[DFT (PBEsol)] BaMnGe in P4/nmm, at 2 GPa (remark: without LO-TO splitting): highest optical phonon frequency at Γ = 284 cm^-1
[r2SCAN meta-GGA] SnGeSSe in R3m, +3% biaxial strain in the (0001) plane: V/N = 25 Å³/atom
[r²SCAN+SOC] Au4In2Sn3BiSb2 in I-42m: V/N = 26 Å³/atom
[HSE06 hybrid DFT] tetragonal ordered Cd0.8Hg0.2Se0.2Te0.8 in I-4, [110] axis strained uniaxially by +1.2% (remark: without LO-TO splitting): highest optical phonon frequency at Γ = 168 cm^-1
[DFT (PBEsol)] HgMg3S4 in P-4m2 (remark: without LO-TO splitting): highest optical phonon frequency at Γ = 383 cm^-1
[r²SCAN+SOC] orthorhombic ZrCuPdAu in Pmmm: formation energy from the elements = -0.3 eV per atom
[r²SCAN+D3(BJ)-ATM] orthorhombic Rb2PdF3Cl in Amm2: V/N = 22 Å³/atom
[HSE06 hybrid DFT] orthorhombic LiBaSrCuO4 in Pmmm (remark: doubtful: two programs disagree under PBEsol): computed VBM–CBM gap = 1.9 eV
[HSE06 hybrid DFT] tetragonal In2SnS in I-42d, (001) biaxial strain, ε = -0.75%: ΔE vs. the undeformed cell = 0.756 meV/atom, direction-averaged in-plane stress σ_ip (positive for tension) = -0.492 GPa
[HSE06 hybrid DFT] Cd2Zn3O5 in Cm, +1.2% uniaxial strain along [100]: computed VBM–CBM gap = 1.6 eV [experiment: Cd0.4Zn0.6O (alloy, wurtzite, P63mc): optical gap = 2.95 eV (direct, electrodeposited polycrystalline film, optical transmission)]
[r2SCAN meta-GGA] monoclinic ordered Ga0.5Al0.5N in Cm, [100] axis strained uniaxially by +0.75%: min. optical phonon freq. at Γ (imag. as negative) = 159.1 cm^-1, mean electronic dielectric constant ε_∞ = 4.772, polarization-averaged long-wavelength refractive index = 2.184 [experiment: Ga0.5Al0.5N (alloy, P63mc): electronic permittivity = 4.4 (film, in the basal plane, infrared ellipsometry)]
[DFT (PBEsol)] rhombohedral BeCd3S2Se2 in R3m, (10-10) biaxial strain, ε = +0.5%: computed VBM–CBM gap = 0.8 eV
[HSE06 hybrid DFT] rhombohedral BeCdZn2Te4 in R3m: computed minimum direct energy gap = 2.037 eV, directional harmonic mean hole mass ⟨1/m_h*⟩⁻¹ = 0.315 m₀
[WC] cubic HgYAuGa in F-43m, at the lattice parameters of MgYAuGa (remark: doubtful): ⟨v_F⟩ = 8.724 10⁵ m/s
[HSE06 hybrid DFT] tetragonal NbPt3 in I4/mmm: computed VBM–CBM gap = 0.0 eV
[SevenNet-l3i5 (machine-learned potential)] hexagonal Ti3Ir2CoAl3 in P-62m: formation energy from the elements = -0.8 eV per atom